GaCrP (No. 189); DFT (PBEsol); theoretical band gap: 0.00 eV
Sc3GaN4 (No. 166), -3.6% biaxial strain in the (0001) plane; DFT (PBEsol); strain normal to the (0001) plane: 1.733 %
ZrO2 (No. 137), -2.4% uniaxial strain along [001]; DFT (PBEsol); volume: 10.9 Å³ per atom [measured: unstrained ZrO2 (P42/nmc): volume = 11.13 Å³/atom (diffraction)]
Si (No. 12), +3.6% uniaxial strain along [100]; DFT (PBEsol); lowest optical phonon at the zone centre (negative if imaginary): 69.52 cm⁻¹
Cu2In3 (No. 12); DFT (r2SCAN); volume: 19.4 Å³ per atom
Ni3Cu3Sb2 (No. 25); LAK; density of states within about 0.2 eV of the Fermi level: 0.505 states/eV per atom
RbMgCrF7 (No. 63); PBE+U; largest spin moment on one atom: 2.120 μB
GeSiO4 (No. 65); vdW-DF-cx; mean electron effective mass: 0.32 electron masses